Compound	Space group	Functional	Atomic volume [Å^3/atom]	measured
USb2O6	C2/m	r²SCAN	15.3	volume = 14.96 Å³/atom (diffraction)
thallium titanium chloride Tl2TiCl6	Fm-3m	PBE	28.4	-